Mn2GeC (P63/mmc, hexagonal) was studied in r2SCAN, where its largest atom-resolved magnetic moment equals 2.10 μB, its μ_0M equals 0.00 T, its absolute value of the spin polarization at E_F equals 0.00 % and its E(lowest non-FM order) − E(FM) equals -62 meV per magnetic atom.
YZn2MoO6 (Pc) was studied in r2SCAN, where its largest atom-resolved magnetic moment equals 0.45 μB, its μ_0M equals 0.00 T and its E(lowest non-FM order) − E(FM) equals -4 meV per magnetic atom.
Within r2SCAN+rVV10, FeScSe3 (P-1, triclinic) (remark: the magnetic order is undecided) is found to have a largest atom-resolved magnetic moment of 3.33 μB and an E(lowest non-FM order) − E(FM) of -414 meV per magnetic atom.
Cu2RhTiO6 (P-1) was studied in r2SCAN (remark: the magnetic order is undecided), where its largest atom-resolved magnetic moment equals 0.68 μB, its μ_0M equals 0.00 T, its absolute value of the spin polarization at E_F equals 0.00 % and its E(lowest non-FM order) − E(FM) equals -39 meV per magnetic atom.
Within r2SCAN+rVV10, YCuNiS4 (P21/m) (remark: the magnetic order is undecided) is found to have a largest atom-resolved magnetic moment of 1.05 μB, a μ_0M of 0.00 T, an absolute value of the spin polarization at E_F of 0.00 % and an E(lowest non-FM order) − E(FM) of -3 meV per magnetic atom.
Within r2SCAN, Fe9Sn (P-1, triclinic) is found to have a largest atom-resolved magnetic moment of 2.82 μB, a μ_0M of 2.18 T, an absolute value of the spin polarization at E_F of 44 % and an E(lowest non-FM order) − E(FM) of 101 meV per magnetic atom.
Mn7C (P2/m, monoclinic) was studied in r2SCAN, where its largest atom-resolved magnetic moment equals 4.08 μB, its μ_0M equals 0.05 T and its absolute value of the spin polarization at E_F equals 0.00 %.
Nb3SbS6 (R3m) was studied in r2SCAN+rVV10 (remark: the magnetic order is undecided), where its largest atom-resolved magnetic moment equals 0.10 μB, its absolute value of the spin polarization at E_F equals 5 % and its E(lowest non-FM order) − E(FM) equals 4 meV per magnetic atom.
FeBSe3 (C2/m, monoclinic) was studied in r2SCAN+rVV10 (remark: the magnetic order is undecided), where its largest atom-resolved magnetic moment equals 1.96 μB, its μ_0M equals 0.00 T, its absolute value of the spin polarization at E_F equals 0.00 % and its E(lowest non-FM order) − E(FM) equals -2 meV per magnetic atom.
W2O5 (P2/m, monoclinic) was studied in r2SCAN+U, where its largest atom-resolved magnetic moment equals 0.66 μB, its μ_0M equals 0.00 T, its absolute value of the spin polarization at E_F equals 0.00 % and its E(lowest non-FM order) − E(FM) equals -11 meV per magnetic atom.
Bi3NiO6 (P-1, triclinic) was studied in r2SCAN+U+rVV10 (remark: the magnetic order is undecided), where its largest atom-resolved magnetic moment equals 1.71 μB and its μ_0M equals 0.00 T.
NiCr3O6 (Ia-3, cubic) was studied in r2SCAN+U, where its largest atom-resolved magnetic moment equals 2.27 μB, its μ_0M equals 0.71 T, its absolute value of the spin polarization at E_F equals 100 % and its E(lowest non-FM order) − E(FM) equals -9 meV per magnetic atom.
Fe2SBr2 (Fmm2, orthorhombic) was studied in r2SCAN, where its largest atom-resolved magnetic moment equals 3.34 μB, its μ_0M equals 0.00 T and its E(lowest non-FM order) − E(FM) equals -105 meV per magnetic atom.
TaCoSi2 (Pbam, orthorhombic) was studied in r2SCAN (remark: the magnetic order is undecided), where its largest atom-resolved magnetic moment equals 0.37 μB, its μ_0M equals 0.06 T, its absolute value of the spin polarization at E_F equals 14 % and its E(lowest non-FM order) − E(FM) equals 2 meV per magnetic atom.
VMn2Bi3 (R-3c, rhombohedral) was studied in r2SCAN+rVV10 (remark: the magnetic order is undecided), where its largest atom-resolved magnetic moment equals 4.09 μB, its μ_0M equals 0.84 T, its absolute value of the spin polarization at E_F equals 78 % and its E(lowest non-FM order) − E(FM) equals 1 meV per magnetic atom.
V2ZnSi3 (C2, monoclinic) was studied in r2SCAN, where its largest atom-resolved magnetic moment equals 0.65 μB, its μ_0M equals 0.01 T and its absolute value of the spin polarization at E_F equals 3 %.
Within r2SCAN+U, HfMoO4 (P4/mmm, tetragonal) is found to have a largest atom-resolved magnetic moment of 1.32 μB, a μ_0M of 0.00 T and an E(lowest non-FM order) − E(FM) of -4 meV per magnetic atom.
Mn3InGaAs4 (Pm, monoclinic) was studied in r2SCAN+rVV10 (remark: the magnetic order is undecided), where its largest atom-resolved magnetic moment equals 3.96 μB, its μ_0M equals 0.68 T, its absolute value of the spin polarization at E_F equals 10 % and its E(lowest non-FM order) − E(FM) equals 0.0 meV per magnetic atom.
Within r2SCAN+U, CrReO4 (P-1, triclinic) is found to have a largest atom-resolved magnetic moment of 2.33 μB, a μ_0M of 0.00 T and an E(lowest non-FM order) − E(FM) of -100 meV per magnetic atom. Experiment gives CrReO4 (C2/m) an ordered moment of 1.91 μB (for Cr, 2 K, neutron powder diffraction).
ScV3O6 (P1, triclinic) was studied in r2SCAN+U, where its largest atom-resolved magnetic moment equals 1.52 μB and its μ_0M equals 0.00 T.
Within r2SCAN+U+rVV10, FeNbO2F4 (P21, monoclinic) is found to have a largest atom-resolved magnetic moment of 4.05 μB, a μ_0M of 0.00 T and an E(lowest non-FM order) − E(FM) of -56 meV per magnetic atom.
Within r2SCAN+U, CuFeSc2O6 (Ibca, orthorhombic) is found to have a largest atom-resolved magnetic moment of 3.88 μB, a μ_0M of 0.00 T and an E(lowest non-FM order) − E(FM) of -9 meV per magnetic atom.
Within r2SCAN, GeRuO4 (I41md, tetragonal) is found to have a largest atom-resolved magnetic moment of 0.98 μB, a μ_0M of 0.00 T and an E(lowest non-FM order) − E(FM) of -183 meV per magnetic atom.
Within r2SCAN+rVV10, Mn4Fe3Sb3 (P-3m1, trigonal) is found to have a largest atom-resolved magnetic moment of 3.92 μB, a μ_0M of 1.50 T, an absolute value of the spin polarization at E_F of 38 % and an E(lowest non-FM order) − E(FM) of 5 meV per magnetic atom.